Calculated properties

DSH gives orthorhombic Ba2CuF6 in Cmce, No. 64 a calculated gap between filled and empty levels of 9.621 eV and a largest spin moment on one atom of 0.907 μB.

TASK predicts that a neutral P vacancy (4-fold site) in AlBP2 in Pmn21 (32-atom cell) has a net spin moment of the cell of 1 μB and a largest spin moment on one atom of 0.123 μB.

HSE06 hybrid DFT predicts that a neutral platinum-site vacancy (site 2 of 4) in tetragonal Ca2GaPt7Si3 in I-4m2, No. 119 (26-atom cell) has a density of states within about 0.4 eV of the Fermi level of 0.213 states/eV per atom.

r2SCAN meta-GGA gives a chlorine substitutional on phosphorus (8-fold site) in α-P2W (12.5% Cl) a lattice constant a of 8.425 Å, a lattice constant b of 3.241 Å, a lattice constant c of 7.580 Å, a mean distance from the doped site to its 8 nearest neighbours of 2.791 Å and a change in volume per atom of 2.642 %.

DFT (PBEsol) predicts that an antimony substitutional on tin in orthorhombic Ag2FeSe4Sn in Pmn21, No. 31 (1 in 4) (remark: doubtful) has a net spin moment of the cell of 0.258 μB and a largest spin moment on one atom of 3.046 μB.

PET-MAD-S 1.6 (machine-learned potential) gives Sb substituting for Te (site 4 of 7) in Cd2Hg4ZnTe7 in Cm (1 in 21) a substitution energy of 1.48 eV.

r2SCAN meta-GGA predicts that the (110) surface of tetragonal Ga2GeSe in I-42d, No. 122 (10.1 Å film) has an electron affinity of 4.05 eV.

HLE17 predicts that a chromium substitutional on molybdenum (site 4 of 5) in orthorhombic Mo5NbTi in Fmm2, No. 42 (5% Cr) has a density of states within about 0.4 eV of the Fermi level of 0.952 states/eV per atom.

HSE06 hybrid DFT gives the (11-20) surface of hexagonal N2WZn in P63/mmc, No. 194 (7.2 Å film) a calculated smallest direct gap of 0.883 eV.

PBEsol+DMFT predicts that Ag substituting for Pd (site 2 of 2) in Co3Pd4Ni in P-6m2 (6.25% Ag) has a largest lasting moment of a d shell in the paramagnet of 1.792 μB and a largest instantaneous moment of a d shell of 1.970 μB.

r2SCAN+rVV10 predicts that a vanadium substitutional on silicon in monoclinic La2O5Si (1 in 4) has a net spin moment of the cell of 1 μB and a largest spin moment on one atom of 0.713 μB.

DFT (PBEsol) predicts that monoclinic HgMgTe4Zn2 in Pm, No. 6 has a mean electron mass of 0.08 m_e.

r2SCAN meta-GGA predicts that the (10-10) surface of trigonal Ag2Cr2Se6Ti in P-31m, No. 162 (10.8 Å film) has an electron affinity of 5.01 eV.

DFT (PBEsol) predicts that an indium substitutional on magnesium in wolframite-type MgMoO4 in P2/c, No. 13 (1 in 4) (remark: doubtful: the moment doesn't fit the electron count, so bands are partly filled on this k-mesh) has a net spin moment of the cell of 0.621 μB and a largest spin moment on one atom of 0.223 μB.

DFT (PBEsol) predicts that LaUAs2 in P4/mmm has a density of states within about 0.4 eV of the Fermi level of 1.791 states/eV per atom, a spin polarisation near the Fermi level of 79.46 %, a highest zone-centre vibration of the computed cell of 215.6 cm⁻¹, a largest spin moment on one atom of 2.079 μB and an energy of mixing from UAs and LaAs in the Fm-3m structure of 69.94 meV/atom.

WC gives a (110) surface slab of O2Zr (about 7 Å thick, with Sn for the outermost Zr) an ionization energy of 6.87 eV.

In experiments on BaSnZn (P63/mmc), the volume is 31.37 Å³/atom (diffraction). DFT (PBEsol) predicts that orthorhombic BaSnZn in Cmcm, No. 63 has a volume of 30.4 Å³/atom.

DFT (PBEsol) gives a (110) surface slab of CrRh4 (about 13 Å thick ({210} on the underlying cubic axes), with Ir for the outermost Rh) a net moment of 0.22 μB/atom.

DFT-LDA predicts that triclinic AgF12Ta2 in P-1, No. 2 has a density of states within about 0.4 eV of the Fermi level of 0.234 states/eV per atom.

HSEsol predicts that the (11-20) surface of hexagonal CoP2W in P63/mmc, No. 194 (8.2 Å film) has a work function of 5.08 eV.

r2SCAN meta-GGA predicts that Mn5B3 in Fmmm has a density of states within about 0.4 eV of the Fermi level of 0.435 states/eV per atom, a spin polarisation near the Fermi level of 32.78 % and a largest spin moment on one atom of 2.314 μB.

PET-OMat-S+D3(BJ) (machine-learned potential) gives a neutral In-on-Se antisite (site 5 of 6) in In5Ga3Te2Se6 in P3m1 (48-atom cell, from the pure elements) a defect formation energy of 2.11 eV.

EV93 gives the (010) surface of monoclinic Ag5Au6Sn in C2/m, No. 12 (4.4 Å film) (remark: doubtful) a density of states within about 0.2 eV of the Fermi level of 0.388 states/eV per atom.

DFT (PBEsol) gives a nitrogen substitutional on oxygen (next to 1 Ti and 2 W) in tetragonal HfO8Ti2W in P-4m2, No. 115 (3.12% N) a density of states within about 0.4 eV of the Fermi level of 0.247 states/eV per atom.